[r2SCANh] perovskite potassium nickel trifluoride [Pm-3m]: elastic constant C33 = 175 GPa, elastic constant C44 = 40.1 GPa, elastic constant C66 = 40.1 GPa
[r2SCAN meta-GGA] magnesite (magnesium carbonate): elastic constant C33 = 160 GPa, elastic constant C44 = 59.2 GPa, elastic constant C66 = 96.0 GPa; vs experiment: C33 157 GPa (Brillouin scattering), C44 59.7 GPa (Brillouin spectroscopy), C66 93 GPa (Brillouin scattering)
[rev-vdW-DF2] niobium nitride (NbN) [Fm-3m]: elastic constant C33 = 706 GPa, elastic constant C44 = 73.9 GPa, elastic constant C66 = 73.9 GPa; vs experiment: C44 117 GPa (295 K, neutron scattering)
[optB86b-vdW] B1 hafnium nitride: elastic constant C33 = 626 GPa, elastic constant C44 = 115 GPa, elastic constant C66 = 115 GPa; vs experiment: C44 150 GPa (295 K, neutron scattering)